Computed values

r2SCAN predicts that cubic Cu₃S₄Zr (No. 215) (remark: doubtful) has an electron-phonon resistivity at 300 K of 152.5 uOhm cm. r2SCAN gives GaAl2SbAs2 (Imm2) a conduction-band effective mass of 0.36 mₑ. PBEsol gives cubic AuInMg₂ (No. 225) an average volume per atom of 19.4 A^3/atom. PBEsol gives orthorhombic Al₅As₃Sb₂ (No. 44) (+2% biaxial strain parallel to (001)) an average volume per atom of 25.8 A^3/atom. r2SCAN gives monoclinic Ag₃F₇Zr (No. 8) (cell parameters taken from Ag₃TiF₇) a ⟨d_NN⟩ of 2.123 Å and a mean bond length between the Zr site and its 7 nearest neighbours of 2.057 Å. HSE06 predicts that trigonal F₆SnSr (No. 149) (sheared by +3.6% between the [112̄0] and [11̄00] axes) has a calculated VBM–CBM gap of 8.03 eV. PBEsol predicts that cubic CaCdCuLa (No. 216) has a near-Fermi-level density of states (DOS, window half-width ≈ 0.2 eV) of 0.759 states/eV per atom, an avg. Fermi velocity v_F of 3.847 10⁵ m/s, a G_VRH of 21.27 GPa, a Young's modulus (Voigt–Reuss–Hill average) of 55.75 GPa, a C11 of 71.64 GPa and a C12 of 37.79 GPa. r2SCAN predicts that cubic Ba₂NbO₆Ti (No. 225) (pressurized to 4 GPa) has an electron-phonon resistivity at 300 K of 16.3 uOhm cm. r2SCAN predicts that orthorhombic Ag₃AuCa₄P₄ (No. 44) has a mean nearest-neighbour (NN) distance of silver for a coordination number of 3 of 2.488 Å. LDA gives trigonal Al₂ScSi₂ (No. 164) (remark: without LO-TO splitting) a highest Γ-point phonon frequency of 400 cm-1. HSE06 predicts that rock-salt NbC (Fm-3m) (+2.25% uniaxial strain along [111]) has a calculated VBM–CBM gap of 0.00 eV. As measured, unstrained NbC (NaCl type, Fm-3m) has a band gap of 0 eV (a metal, no gap). r2SCAN gives tetragonal Cs₂F₄Sr (No. 139) (remark: without LO-TO splitting) a highest Γ-point phonon frequency of 372 cm-1. r2SCAN gives monoclinic CGe₂Si₄Sn (No. 8) an average volume per atom of 19.2 A^3/atom. PBEsol gives triclinic AsFe₄P₃Te₄ (No. 1) a conduction-band effective mass of 1.03 mₑ. optB88-vdW predicts that AlAs (under uniaxial strain of -3% in the [110] direction) has an average volume per atom of 23.1 A^3/atom. Experimentally, unstrained AlAs (F-43m) has a volume of 22.67 Å³/atom (diffraction). r2SCAN gives L12 Ir₃Ti (+2% (001) biaxial strain, out-of-plane dimension fixed) a lowest Γ-point phonon frequency excluding acoustic modes (imaginary reported as negative) of 115.4 cm-1.